DFT results

At the TASK level, MnHgCl2 [C2/m] shows a m_h* (harmonic average over directions) of 0.902 m₀ and a maximum spin magnetic moment on a single atom of 4.602 Bohr magnetons. At the HSE06 hybrid DFT level, HfV3Ga2C2 [P3m1, #156] shows a cell volume per atom of 12.7 Å3/atom. According to r2SCAN meta-GGA, MgCdZnS3 [Cm, #8] has a m_h* (harmonic average over directions) of 0.537 m₀. According to LDA (VWN), TaRhIr2 [P4/mmm] (on the lattice of TaRhNi2) has an electronic DOS in a window of about ±0.2 eV centered on the Fermi energy of 0.348 states/eV per atom and a mean Fermi speed of 6.948 10⁵ m/s. According to rigid-ion Morse (force field), SrCaAl4O8 [Pm, #6] has a compression modulus of 162 GPa. At the r2SCAN meta-GGA level, NbW3 [Immm, #71] (at p = 6 GPa) shows a cell volume per atom of 16.0 Å3/atom. At the r2SCAN meta-GGA level, Cu2SiS3 [Cmc21, #36] (ε_[100] = +2%, uniaxial) shows a cell volume per atom of 17.6 Å3/atom. According to DFT (PBEsol), MgBe5S2Te4 [P3m1] (-1.5% uniaxial strain along [0001]) has a lowest optical phonon frequency at Γ (imaginary shown as negative) of 25.87 cm⁻¹. According to r2SCANh, AgAuS [P21/m] (+2% biaxial strain in the (100) plane, other dimensions held) has a calculated lowest direct band-gap energy E_dir of 1.050 eV. According to DFT (PBEsol), PrMn2GeSi [I4mm] has an electronic DOS in a window of about ±0.2 eV centered on the Fermi energy of 1.423 states/eV per atom, a spin polarisation of the electronic states near the Fermi level of 64.75 % and a maximum spin magnetic moment on a single atom of 1.770 Bohr magnetons. According to PET-OMat-S (machine-learned potential), Al5N4P [I-4m2] has a lowest optical phonon frequency at Γ (imaginary shown as negative) of 140.6 cm⁻¹. According to r2SCAN meta-GGA, NaScGeBr3Cl3 [P1, #1] (remark: without LO-TO splitting) has a maximum zone-center phonon frequency (no LO-TO splitting) of 288 cm⁻¹. Experiment gives unstrained BaWO4 (I41/a) a static permittivity of 8 (ceramic, microwave frequency). At the DFT (PBEsol) level, scheelite-type barium tungstate [I41/a, #88] ((001)-plane biaxial strain: -3%) shows an ε(0) of 9.7. At the HISS level, NaMoAl2F6 [Fm-3m, #225] shows a net spin moment of 0.30 Bohr magnetons per atom. According to r2SCAN meta-GGA, YAgAl [P-6m2, #187] has an E_form of -0.46 eV per atom. Experiment gives unstrained WS2 (P63/mmc) a volume of 17.68 Å³/atom (diffraction). According to GFN1-xTB (tight binding), tungstenite (tungsten disulphide) [P63/mmc, #194] ((0001)-plane biaxial strain: +2%) (remark: doubtful: it relaxed to a cell whose proportions differ from the given one's by over 8%) has a cell volume per atom of 17.6 Å3/atom. At the PET-MAD-S 1.6 (machine-learned potential) level, Na2HgF5 [P4/mmm] shows an E_form of -1.88 eV per atom. According to rVV10, Bi3AlSe6 [R3m, #160] has a lowest optical phonon frequency at Γ (imaginary shown as negative) of 18.55 cm⁻¹. Measurements on Si0.5Ge0.5 (alloy, amorphous) find an optical gap of 1.45 eV (film, hydrogenated a-Si,Ge:H, about 50 at.% Ge, glow discharge, Tauc plot). According to evGW0@r2SCAN, SiGe [Imm2, #44] ((001)-plane biaxial strain: -1.6%) has a calculated E_gap of 0.44 eV. According to SCAN0, YAlTe3 [P21/m] has a calculated lowest direct band-gap energy E_dir of 2.512 eV. According to HSE06 hybrid DFT, Na2H2SSe [Pm, #6] has a calculated lowest direct band-gap energy E_dir of 3.974 eV. At the r2SCAN meta-GGA level, YRuP [P-62m, #189] (remark: doubtful) shows an electron-phonon resistivity at 300 K of 30.3 μΩ·cm. According to SOGGA11, NbCo5 [Cmmm, #65] has an electronic DOS in a window of about ±0.4 eV centered on the Fermi energy of 1.284 states/eV per atom, a spin polarisation of the electronic states near the Fermi level of -29.65 % and a maximum spin magnetic moment on a single atom of 1.209 Bohr magnetons. According to DFT (PBEsol), Al3GaP2Sb2 [C2] (remark: doubtful) has an ε(0) of 13.3.